Task: estimate the DFT-r2SCAN result for PbTiO3 [Fd-3m, No. 227].
Answer: cell volume per atom 13.5 A^3/atom
Measurements on PbTiO3 (P4mm) find a volume of 12.68 Å³/atom (298 K, diffraction).

Task: estimate the r2SCAN+rVV10 result for the (001) surface of LuOI [P4/nmm].
Answer: surface energy 0.14 J/m²

Q: What does DFT-HSE06 give for Sc2SiI2 [R-3m, No. 166]?
A: The calculated minimum direct band gap is 1.04 eV.

Q: What does HSE (33% exact exchange) defect energies in mass action give for InP grown at 1000 °C (anion share 0.65) with Mg at a doping level of 10^19.25 cm⁻³?
A: The log10 of the free hole concentration p in cm⁻³ is 18.44, the log₁₀(solubility/cm⁻³) is 19.80 and the supersaturation Δμ is -0.0978 eV.